Computed values

When MnFe3 [Cmmm] is calculated with MEAM (force field), the volume per atom is 11.9 Å³ per atom.

When ordered NaTa0.5Nb0.5O3 [#6] is calculated with MACE-MPA-0 (machine-learned potential), the E_form is -2.68 eV per atom.

In the lab, unstrained Sr2PdO3 (Immm) shows a volume of 15.10 Å³/atom (diffraction). We ran MACE-MPA-0 (machine-learned potential) on Sr2PdO3 [#71] (-1.5% equibiaxial strain in (100)) and found that its volume per atom is 15.3 Å³ per atom.

Experimentally, unstrained SiBr4 (P21/c) has a volume of 33.91 Å³/atom (147 K, diffraction). When beta-SiBr4 (+0.75% axial strain in the [001] direction) is calculated with rev-vdW-DF2, the volume per atom is 32.8 Å³ per atom.